Calculated properties

| Formula | Space group | System | lab value | Functional | Remark | Result |
|---|---|---|---|---|---|---|
| BeO | Fm-3m | - | BeO (P63mc): volume 6.90 Å³/atom (diffraction) | revTPSS | - | volume per atom 6.0 Å³ per atom |
| χ-WCo3 | - | - | a = 5.12, c = 4.12 Å (DO19) | r2SCAN | - | lattice parameter a 5.053 Å; cell length c 4.109 Å; calculated density 13.19 g/cc; mean nearest-neighbour (NN) spacing 2.483 Å |
| VNbTaO6 | P4_2nm | nonmagnetic calculation | - | r2SCAN | - | volume per atom 11.2 Å³ per atom |
| LiHfRhGe | F-43m | - | - | vdW-DF-C09 | - | m_e* 0.56 m_0 |
| C2H8ClNOGe | P-1 | P = 4.5 GPa | - | DD-RSH-CAM | - | theoretical band gap E_g 7.45 eV |
| ErNiSb | F-43m | with the lattice vectors of ErNiBi | - | r2SCAN | - | Debye temperature from elastic constants 285.2 K |
| MgSiO3 | P2_1/c | - | MgSiO3 (Pbca): volume 10.42 Å³/atom (diffraction) | MACE-MPA-0 (machine-learned potential) | - | volume per atom 10.9 Å³ per atom |
| Mg4TeSeS10 | P-1 | at 3 GPa | - | HSE06 | - | theoretical band gap E_g 0.00 eV |
| GeSe2 | I-42d | -0.5% (110) biaxial strain | unstrained GeSe2 (P21/c): band gap 2.5 eV (crystalline) | HSE06 | - | theoretical minimum vertical band gap 2.811 eV; total energy per atom referenced to zero strain 0.172 meV atom⁻¹; half-trace of the in-plane stress tensor (compression negative) -0.186 GPa |
| AgNaAl2Te4 | I-4 | - | - | PET-OMat-S (machine-learned potential) | without LO-TO splitting | highest phonon wavenumber at q = 0 (without LO–TO splitting) 307 1/cm |
| MoPtPdCu | F-43m | with the lattice vectors of CoPtPdCu | - | AM05 | - | DOS near E_F (about ±0.2 eV) 1.010 states/eV per atom; Fermi velocity averaged over the Fermi surface 2.506 10⁵ m/s |
| BaAl2TiO6 | R3 | R3-type order, 67% pairs of dissimilar atoms | - | MACE-MPA-0 (machine-learned potential) | - | formation energy from the elements -3.13 eV atom⁻¹ |
| Rb2MoF6 | P-3m1 | - | - | r2SCAN | - | strong-absorption onset (α = 10 μm⁻¹) 5.101 eV; reflectance at 589 nm 5.213 %; real refractive index (589 nm) 1.592; optical extinction coefficient at a wavelength of 589 nm 0.000; real refractive index (193 nm) 1.529; optical extinction coefficient at a wavelength of 193 nm 0.199 |
| NaAu3MnTe4 | P-43m | - | - | LDA | doubtful | DOS near E_F (about ±0.2 eV) 0.455 states/eV per atom |
| NaSbS2 | C2/m | -1.5% (001) biaxial strain | - | PET-OMAD-S (machine-learned potential) | - | total energy per atom referenced to zero strain 3.224 meV atom⁻¹; half-trace of the in-plane stress tensor (compression negative) -1.548 GPa |
| Cu2STe | R3m | at 4.5 GPa | - | r2SCAN | - | relative volume variation -5.513 % |
| chalcopyrite CuAlSe2 | - | uniaxially strained by +1% along [001] | unstrained CuAlSe2 (I-42d): volume 21.54 Å³/atom (diffraction) | r2SCAN | - | volume per atom 21.6 Å³ per atom |
| Zr2CoNi3Ge3 | Amm2 | +2% biaxial strain in the (001) plane, other dimensions held | - | HSE06 | - | theoretical band gap E_g 0.00 eV |
| Cd2Ge3O8 | C2/m | uniaxially strained by -1.2% along [100] | - | r2SCAN | - | total energy per atom referenced to zero strain 1.012 meV atom⁻¹; stress along the uniaxial loading direction (positive for tension) -2.155 GPa |
| Mg8Pt4Pd2ZnAu | P2/m | - | - | BEEF-vdW | - | volume per atom 16.8 Å³ per atom |
| Mn6AlGe | P-6m2 | - | - | r2SCAN+rVV10 | not the ground state | magnetic moment per atom 2.51 μB/atom |
| SrGe2Te3 | P-3m1 | - | - | HSE12 | - | Debye temperature from elastic constants 254.3 K |
| Ni2PdCuIn8 | P422 | - | - | HSE06 | - | formation energy from the elements -0.24 eV atom⁻¹ |
| TaTiVMo5 | I4mm | - | - | PET-OMat-S (machine-learned potential) | - | elastic stiffness c44 38.95 GPa; Poisson's ratio (Voigt–Reuss–Hill average) 0.382; longitudinal wave velocity of the polycrystalline aggregate 5.334 km s⁻¹; speed of sound (shear waves, polycrystal) 2.334 km s⁻¹; Debye temperature from elastic constants 313.2 K |
| SrBiPO6 | P312 | - | - | PBEsol | without LO-TO splitting | highest phonon wavenumber at q = 0 (without LO–TO splitting) 698 1/cm |
| InAlSb2 | R3m | -1% biaxial strain in the (0001) plane | - | PBEsol | - | m_e* 0.04 m_0 |
| TaNbCo5Ni | P4/mmm | - | - | PET-OMat-S (machine-learned potential) | - | volume per atom 12.1 Å³ per atom |
| Ag2ZnSiSSe3 | P1 | - | - | PET-OMAD-S (machine-learned potential) | - | volume per atom 22.5 Å³ per atom |
| Cd5ZnSSe5 | P3m1 | - | - | PBEsol | - | volume per atom 26.5 Å³ per atom |
| YCo2B2 | I4/mmm | - | - | r2SCAN | - | DOS near E_F (about ±0.2 eV) 0.313 states/eV per atom |
| La2Pd2O7 | Fd-3m | - | - | PET-MAD-S 1.6 (machine-learned potential) | without LO-TO splitting | highest phonon wavenumber at q = 0 (without LO–TO splitting) 544 1/cm |
| C2H7NS | Cc | P = 4.5 GPa | C2H7NS (Cc) at ambient pressure: volume 9.54 Å³/atom (193 K, diffraction) | r2SCAN+D3(BJ) | - | volume per atom 7.6 Å³ per atom |